First-principles data

1. ordered Hf0.5Ti0.5O2 (Pmn21): PBEsol mean atomic volume 18.5 Å3/atom
2. Ni3S2 (R32), -2.4% uniaxial strain along [11-20]: WC electronic density of states near the Fermi level (within about 0.2 eV) 0.381 states/eV per atom, E_strained − E_unstrained 3.896 meV per atom, longitudinal stress in uniaxial tension (+) or compression (−) -3.936 GPa
3. Fe3CoPdNi (Cm), +1.2% uniaxial strain along [001]: PBEsol unit-cell parameter a 8.003 Å, cell length b 3.567 Å, unit-cell parameter c 5.147 Å, density ρ 9.285 g/cm3, mean nearest-neighbour (NN) spacing 2.497 Å, shortest Ni nearest-neighbour distance 2.483 Å
4. MoSe2, sheet, -1% biaxial strain in its plane: r2SCAN E_vac − E_CBM 3.89 eV
5. GeSi2N4 (Cc), under uniaxial strain of -3% in the [001] direction, other dimensions fixed: PBE+D3(BJ) conduction-band effective mass 0.76 m_e
6. BiGaN2 (P3m1): PBE mean atomic volume 16.5 Å3/atom
7. GdGa2AlO6 (Cm): SevenNet-l3i5 (machine-learned potential) (remark: without LO-TO splitting) highest optical phonon frequency at Γ 766 cm⁻¹
8. Ba4P2FCl (C2/m), -0.5% equibiaxial strain in (010): HSE06@PBE calculated band gap 1.75 eV
9. Na2Ge2Se5 (Cmcm), -0.8% strain applied along the [010] axis: MACE-MPA-0 (machine-learned potential) E_strained − E_unstrained 0.064 meV per atom, longitudinal stress in uniaxial tension (+) or compression (−) -0.101 GPa
10. TiNb2Mo3N6 (P3m1), [11-20], [1-100] shear strain component = +2.25%: PET-OMat-S (machine-learned potential) E_strained − E_unstrained 2.391 meV per atom, shear stress σ_s 3.297 GPa
11. SnSi2 (I-4m2), -1.6% equibiaxial strain in (110): r2SCAN lowest zone-centre optic mode frequency (negative when imaginary) 67.40 cm⁻¹
12. BaLiAgGeSe4 (I-4), under uniaxial strain of +3% in the [001] direction, other dimensions fixed: PBEsol calculated band gap 0.72 eV
13. ZnCo (Pm-3m): PBEsol (remark: without LO-TO splitting) highest optical phonon frequency at Γ 272 cm⁻¹
14. ordered Sc0.75Al0.25N (P21/m): r2SCAN E_form -1.96 eV per atom
15. WS2 (tungsten disulfide), 2D form: rSCAN (remark: without LO-TO splitting) highest optical phonon frequency at Γ 439 cm⁻¹
16. Cd5S4Se (Cm): MACE-MPA-0 (machine-learned potential) mean atomic volume 27.0 Å3/atom
17. SrMgF4 (strontium magnesium fluoride) (P4/mmm): PBEsol (remark: without LO-TO splitting) highest optical phonon frequency at Γ 420 cm⁻¹
18. BiInSeTe2, sheet: LDA ionization energy 5.42 eV
19. SrPbZr2O6 (P4/mmm): optB88-vdW (remark: doubtful: it includes the strain energy of another functional's geometry) E_form -3.25 eV per atom
20. H2CdSnO4 (Pm): MACE-MPA-0 (machine-learned potential) G_VRH 51.06 GPa, Hill-averaged Young's modulus 130.2 GPa, Poisson's ratio ν_H in the Hill approximation 0.275, speed of sound (longitudinal, polycrystalline) 5.315 km/s, polycrystalline shear wave velocity 2.962 km/s, elastic Debye temperature θ_D 447.0 K
21. SrMgVO4 (I4mm), under 5 GPa: PBE net magnetization 0.12 μ_B/atom
22. Au2AsPO8 (C2), +1.5% equibiaxial strain in (001): PBE unit-cell parameter a 7.997 Å, cell length b 6.352 Å, unit-cell parameter c 7.733 Å, density ρ 5.368 g/cm3, mean nearest-neighbour (NN) spacing 1.707 Å, shortest As nearest-neighbour distance 1.733 Å
23. 1T-TiTe2 (P-3m1): LDA mean atomic volume 24.7 Å3/atom [experimental value: volume 26.76 Å³/atom (diffraction)]
24. Zn2Cd3Sn3O8 (P4mm), under 2 GPa: r2SCAN+rVV10 electronic density of states near the Fermi level (within about 0.4 eV) 0.210 states/eV per atom
25. Ag2O (silver oxide) (Fm-3m), at the lattice parameters of Na2O: LDA DOS(E_F) 0.846 states/eV per atom, mean Fermi velocity ⟨v_F⟩ 1.155 10⁵ m/s, elastic modulus C11 255.1 GPa, elastic modulus C12 153.8 GPa, elastic modulus C44 -9.78 GPa
26. K2Ag2SeTe (P4mm): PET-OMat-S+D3(BJ) (machine-learned potential) lowest zone-centre optic mode frequency (negative when imaginary) 34.18 cm⁻¹
27. Gd2TlSi3 (Fddd): PBE+U net magnetization 0.00 μ_B/atom
28. SiO2 (silica) (Pccn), +2% equibiaxial strain in (100): optB88-vdW mean atomic volume 14.1 Å3/atom [experimental value: unstrained SiO2 (P3221): volume 12.56 Å³/atom (298 K, diffraction)]
29. AlP3N4 (Pmm2): PBE+D3(BJ) electronic density of states near the Fermi level (within about 0.2 eV) 0.279 states/eV per atom
30. CoZrP2 (P4/nmm): MACE-MPA-0 (machine-learned potential) (remark: without LO-TO splitting) highest optical phonon frequency at Γ 360 cm⁻¹
31. Cu2Al3 (Immm), -0.8% strain applied along the [100] axis: PW91 calculated band gap 0.00 eV
32. CdSnO3 (cadmium metastannate) (C2/m), -2% equibiaxial strain in (001): MACE-MPA-0 (machine-learned potential) mean atomic volume 14.2 Å3/atom